Simulation summary

CsMg3ZnPAs2 in Pmm2 (-1% (010) biaxial strain) was studied in GAM, where its volume equals 26.2 Å³ per atom. Within DFT-PBEsol, Hf2Ti3CN4 in I4mm (-3% biaxial strain in the (110) plane) is found to have a volume of 9.9 Å³ per atom. K6GaBAs4 in C2 was studied in PET-MAD-S 1.6+D3(BJ) (machine-learned potential), where its volume equals 32.9 Å³ per atom. C10H10Cl4N2Pt in C2/m (at p = 3 GPa) was studied in r2SCAN+rVV10+SOC, where its volume equals 10.2 Å³ per atom. In the lab, C10H10Cl4N2Pt (C2/m) at ambient pressure shows a volume of 11.74 Å³/atom (173 K, diffraction). ScNbO4 in Cmmm (-0.8% uniaxial strain along [100]) was studied in DFT-PBEsol, where its volume equals 11.7 Å³ per atom. Fe2Pd3Ni3 in Pmmm (-3% (001) biaxial strain) was studied in EAM (force field), where its volume equals 12.5 Å³ per atom. Within DFT-r2SCAN, YMo4Cu3O12 in Im-3 is found to have a volume of 10.7 Å³ per atom. ZrHg2Sb in I-4m2 (-0.8% (001) biaxial strain) was studied in DFT-HSE06, where its volume equals 22.0 Å³ per atom.